crystal; space group; system; theory; calculated smallest direct gap [eV]; experimental value
ZnMgO2; R3m, #160; ε_biax = -1.5% in the (10-10) plane; HSE06@PBE; 3.464; ZnMgO2 (alloy, P63mc): band gap 4.5 eV (film)
cubic LaAlO3; Pm-3m; -; DFT-PBEsol; 3.536; LaAlO3 (R-3c): band gap 5.6 eV (single crystal, optical measurement)
AuNaCl2; P3m1, #156; -; DFT-PBE; 0.300; -
NbCuO3; R-3c, #167; under uniaxial strain of -3% in the [11-20] direction; B3LYP; 1.764; unstrained NbCuO3 (C2/m): smallest direct gap 2.09 eV (powder, diffuse reflectance)
LaScB2S6; R-3; -; DFT-HSE06; 3.195; -
Ge2PBr; -; atomically thin sheet, ε_biax = +2% in plane; HSE03; 1.573; -
bismuth sulfide; -; atomically thin sheet; HSE06@PBE; 2.055; -
HZO; P-4m2, #115; under +4.5% shear between [001] and [110]; HSE06@PBE; 6.431; -